DFT results

Calculations on Co2CrGaO6 (R3) with PET-OMat-S (machine-learned potential) yield a V/N of 9.4 Å^3/atom. With WC, we obtain for orthorhombic Ni4Ti3Ge2Si2 (Immm, #71) ((001) in-plane biaxial strain of +2%) a density of electronic states g(E) within roughly 0.4 eV on either side of the Fermi level of 0.568 states/eV per atom. With HSE06 hybrid DFT, we obtain for orthorhombic AgCsSe (Cmcm, #63) a formation enthalpy of -0.82 eV atom⁻¹. Calculations on orthorhombic CuHS (Aem2, #39) with r2SCAN+D3(BJ) yield a density of 3.567 g cm⁻³, an average nearest-neighbor distance of 1.622 Å, a unit cell dimension a of 5.976 Å, a lattice constant b of 5.375 Å, a unit-cell edge length c of 5.601 Å and an average Cu-site bond length (2 nearest neighbors) of 2.163 Å. As measured, unstrained SiC (α, P63mc) has a band gap of 3.02 eV (indirect). With HSE06 hybrid DFT, we obtain for 87R-SiC ((0001) in-plane biaxial strain of +0.8%) a computed band-gap energy of 2.86 eV. With r2SCAN meta-GGA, we obtain for orthorhombic Cu2BaSiSe4 (I222, #23) ([100] axis strained by +1.6%, remaining dimensions unchanged) a strain energy of 1.637 meV atom⁻¹ and an applied uniaxial stress (σ > 0 for tension) of 1.422 GPa. With HSE06 hybrid DFT, we obtain for tetragonal BiSnAg (I4mm, #107) a density of electronic states g(E) within roughly 0.2 eV on either side of the Fermi level of 0.336 states/eV per atom. As measured, unstrained C22H18N4O6S2 (P21/c) has a volume of 9.99 Å³/atom (123 K, diffraction). Calculations on monoclinic C22H18N4O6S2 (P21/c, #14) (+0.5% [100] uniaxial strain) with MACE-MPA-0+D3(BJ) (machine-learned potential) yield a V/N of 10.6 Å^3/atom. With DFT (PBEsol), we obtain for tetragonal Fe2Sr3O4Cl2 (I4/mmm, #139) a net magnetization of 0.58 μB/atom. With r2SCAN+D3(BJ), we obtain for C16H4Cl4N4 (P-1) (+1% biaxial strain in the (010) plane) a longest H bond length in the first coordination shell of 1.083 Å. With r2SCAN meta-GGA, we obtain for CaHgPH (P63mc) an effective mass of electrons of 0.26 m0. Calculations on monoclinic HgPbSeTe (P2/m, #10) with r2SCAN meta-GGA yield a V/N of 29.4 Å^3/atom. Calculations on Sn3Ge12Si (R3m) (+0.8% biaxial strain in the (0001) plane) with SevenNet-l3i5 (machine-learned potential) yield a strain energy of 0.915 meV atom⁻¹ and an average of the two in-plane principal stresses (tension taken as positive) of 0.717 GPa. Calculations on cubic SnAuNi2 (F-43m, #216) (in the Ni2CuSn lattice) with LAK yield a net magnetization of 0.00 μB/atom. With HSE06+D3, we obtain for HgGaCl4 (P-1) (at 2 GPa) a longest Ga bond length in the first coordination shell of 2.241 Å and a volume strain ε_V of -14.37 %. Experiment gives C14H9I (Pnma) at ambient pressure a volume of 11.48 Å³/atom (293 K, diffraction). With rVV10, we obtain for C14H9I (Pnma) (at 1.5 GPa) a V/N of 10.2 Å^3/atom. Calculations on trigonal ordered Ga0.75Al0.25Se0.625S0.375 (P3m1, #156) (under 4 GPa) with HSE06+D3 yield a computed lowest direct band-gap energy E_dir of 2.473 eV. Calculations on BaCuPS4 (I-4) with PBEsol+D3(BJ) yield a formation enthalpy of -0.92 eV atom⁻¹. With DFT (PBEsol), we obtain for Hf2TiAl3C2 (P3m1) a V/N of 14.7 Å^3/atom. Calculations on trigonal ordered Zn0.5Hg0.5S (P3m1, #156) (under 2 GPa) with SCAN yield a V/N of 21.7 Å^3/atom. Calculations on InGa2NAsP (Pm) with DFT (PBEsol) yield a formation enthalpy of -0.21 eV atom⁻¹. With HSE06+D3, we obtain for orthorhombic ZrS3 (Cmcm, #63) (+0.5% [001] uniaxial strain) a longest Zr bond length in the first coordination shell of 2.712 Å and an avg. transverse strain ε_T of -0.121 %. Calculations on rhombohedral Be2BO3H (R-3c, #167) with HSE06+BSE yield an E_b (lowest direct exciton) of 1.413 eV, an energy of the lowest optically active exciton of 6.359 eV and a refractive index at λ = 589 nm from the Bethe–Salpeter equation of 1.667. Calculations on cubic NiMn4InSe8 (F-43m, #216) with PET-OMat-S (machine-learned potential) yield a V/N of 21.9 Å^3/atom.